LiNbOH3 (P-1, no. 2) | SevenNet-l3i5 (machine-learned potential) | volume: 10.5 Å³/atom
ordered PbS0.75Se0.25 (R-3m, no. 166), -4.5% biaxial strain in the (0001) plane | r2SCAN | volume: 26.1 Å³/atom
HfZr2TiO8 (Pmm2), at 12 GPa | PBEsol | volume: 9.9 Å³/atom
InGa5As6 (P3m1, no. 156) | vdW-DF | volume: 26.6 Å³/atom
ordered PbTe0.5S0.5 (P-4m2, no. 115) | PBEsol | volume: 39.9 Å³/atom
ordered CdS0.625Se0.375 (Pm, no. 6), +1% uniaxial strain along [001] | Stillinger-Weber (force field) | volume: 26.0 Å³/atom
CdZn5S6 (P3m1, no. 156) | PBE+D3(BJ) | volume: 20.1 Å³/atom
MgZn5O6 (P-3m1, no. 164), -2% uniaxial strain along [11-20] | PET-OMAD-S (machine-learned potential) | volume: 9.6 Å³/atom
BAsO4 (P21), at 15 GPa | PET-OMAD-S (machine-learned potential) | volume: 9.8 Å³/atom; vs observed: BAsO4 (P3121) at ambient pressure: volume 10.25 Å³/atom (diffraction)
Co2PdNi2 (R-3m), at 20 GPa | r2SCAN | volume: 10.8 Å³/atom
LuFeC4 (I4/mmm, no. 139) | PBE | volume: 8.9 Å³/atom
PdAuSn6Bi2 (C2, no. 5) | PBEsol | volume: 25.2 Å³/atom
Zr4Al3 (P6/mmm, no. 191), -1.2% biaxial strain in the (0001) plane | CHGNet 0.3.0 (machine-learned potential) | volume: 19.7 Å³/atom
Co5Ni (P2/m, no. 10), +1.5% biaxial strain in the (001) plane | CHGNet 0.3.0 (machine-learned potential) | volume: 11.1 Å³/atom
Zr3C2 (P63/mmc, no. 194) | r2SCAN | volume: 15.9 Å³/atom
PbTiS3 (Pm-3m), at 3 GPa | PET-OMat-S (machine-learned potential) | volume: 21.0 Å³/atom